Simulation summary

1. MnFr<sub>3</sub>O<sub>4</sub> in #44: PBE0-1/3 largest local magnetic moment (spin contribution) 1.718 Bohr magnetons
2. (100) AmOCl surface in #129, film thickness 5.9 Å: HSEsol largest local magnetic moment (spin contribution) 5.407 Bohr magnetons
3. Cr<sub>2</sub>MnO<sub>8</sub> in #147: r²SCAN largest local magnetic moment (spin contribution) 2.515 Bohr magnetons
4. SnMn<sub>2</sub>S<sub>4</sub> in #65: r2SCAN+rVV10 largest local magnetic moment (spin contribution) 4.424 Bohr magnetons
5. WNiO<sub>4</sub> in #13, lithium atom occupying a nickel lattice site (Li<sub>Ni</sub>), 1 of 4 replaced: GGA-PBEsol (remark: not the ground state) largest local magnetic moment (spin contribution) 1.312 Bohr magnetons
6. AlCoY<sub>3</sub>S<sub>7</sub> in #173: GGA-PBEsol largest local magnetic moment (spin contribution) 0.772 Bohr magnetons
7. (010) GdSeO<sub>3</sub>Cl surface in #62, film thickness 7.0 Å: r²SCAN largest local magnetic moment (spin contribution) 6.910 Bohr magnetons
8. Cr2O3 in Immm, (010) surface, 5.8 Å film: GGA-PBEsol (remark: not the ground state) largest local magnetic moment (spin contribution) 2.885 Bohr magnetons
9. VRbOBr<sub>4</sub> in #5, neutral bromine interstitial (Br<sub>i</sub>), 28-site supercell: rVV10 (remark: doubtful: differences from other cells or methods may come from unequal k-meshes, smearings or other settings) largest local magnetic moment (spin contribution) 0.347 Bohr magnetons
10. H<sub>2</sub>CuSe<sub>2</sub>O<sub>6</sub> in #14, silver atom occupying a copper lattice site (Ag<sub>Cu</sub>), 1 of 4 replaced: GGA-PBEsol (remark: not the ground state) largest local magnetic moment (spin contribution) 0.615 Bohr magnetons
11. MgCdCoAs2O8 in P1: HSE largest local magnetic moment (spin contribution) 2.731 Bohr magnetons
12. MoGaO3 in C2/c: HSE (remark: not the ground state) largest local magnetic moment (spin contribution) 1.993 Bohr magnetons
13. Ga3AlP4 in P3m1, neutral Ga vacancy (site 6 of 6), 48-atom cell: r2SCAN+D3(BJ) largest local magnetic moment (spin contribution) 0.393 Bohr magnetons
14. Co3C2Se2O10 in C2/m: r2SCAN+rVV10 largest local magnetic moment (spin contribution) 2.649 Bohr magnetons
15. CsVI3 in P63/mmc: PBEsol+U (remark: not the ground state) largest local magnetic moment (spin contribution) 2.717 Bohr magnetons; vs observed: ordered moment 1.64 μB (for V, neutron diffraction)
16. InAl3P4 in Cm, neutral In vacancy, 48-atom cell: r2SCANh largest local magnetic moment (spin contribution) 0.311 Bohr magnetons
17. SbVS<sub>4</sub> in #12, isolated sheet, 2-layer slab: HSE03 largest local magnetic moment (spin contribution) 1.758 Bohr magnetons
18. V<sub>2</sub>CaO<sub>5</sub> in #59: SOGGA (remark: not the ground state) largest local magnetic moment (spin contribution) 0.967 Bohr magnetons
19. Np2Se5 in P42/nmc: v2-sregTM (remark: doubtful: the k-mesh, or the interpolation on it, may be too coarse) largest local magnetic moment (spin contribution) 3.258 Bohr magnetons
20. BiCu<sub>2</sub>AgF<sub>8</sub> in #97, neutral silver-on-copper antisite defect (Ag<sub>Cu</sub>), 24-site supercell: SCAN+rVV10 largest local magnetic moment (spin contribution) 0.771 Bohr magnetons
21. ReOCl<sub>4</sub> in #79: r²SCAN largest local magnetic moment (spin contribution) 0.754 Bohr magnetons
22. SnZnCu<sub>2</sub>S<sub>4</sub> in #82, tungsten atom occupying a tin lattice site (W<sub>Sn</sub>), 1 of 4 replaced: vdW-DF2 largest local magnetic moment (spin contribution) 1.151 Bohr magnetons
23. (100) IrCs<sub>2</sub>Cl<sub>4</sub>Br<sub>2</sub> surface in #139, film thickness 3.7 Å: HSE largest local magnetic moment (spin contribution) 0.673 Bohr magnetons
24. V4SbSe8 in F-43m, (001) surface, 5.1 Å film: HISS largest local magnetic moment (spin contribution) 2.012 Bohr magnetons
25. Rb2PuO2Br4 in C2/m: GGA-PBEsol largest local magnetic moment (spin contribution) 2.412 Bohr magnetons
26. inverse spinel NiFe2O4 in Imma: r2SCAN+rVV10 largest local magnetic moment (spin contribution) 4.104 Bohr magnetons; vs observed: NiFe2O4 (inverse spinel, Fd-3m): ordered moment 4.86 μB (for Fe, tetrahedral A site, neutron diffraction)
27. HfLa<sub>2</sub>O<sub>5</sub> in #15, neutral hafnium interstitial (Hf<sub>i</sub>), 48-site supercell: GGA-PBEsol (remark: doubtful: two programs disagree under PBEsol) largest local magnetic moment (spin contribution) 0.327 Bohr magnetons
28. CsVP2S7 in C2: optB88-vdW largest local magnetic moment (spin contribution) 1.811 Bohr magnetons
29. (110) NbRuO<sub>4</sub> surface in #109, film thickness 4.8 Å: HSE largest local magnetic moment (spin contribution) 0.719 Bohr magnetons
30. (010) GdO<sub>2</sub> surface in #12, film thickness 5.8 Å: HSE largest local magnetic moment (spin contribution) 6.931 Bohr magnetons
31. Rh<sub>6</sub>Mn<sub>2</sub>B in #225, neutral boron interstitial (B<sub>i</sub>), 36-site supercell: HISS (remark: doubtful: the result may have an error that comes from the set-up or the analysis) largest local magnetic moment (spin contribution) 4.455 Bohr magnetons
32. CoC<sub>4</sub>N<sub>2</sub>H<sub>4</sub>Cl<sub>2</sub> in #65, isolated sheet, 1L: EV93 largest local magnetic moment (spin contribution) 2.565 Bohr magnetons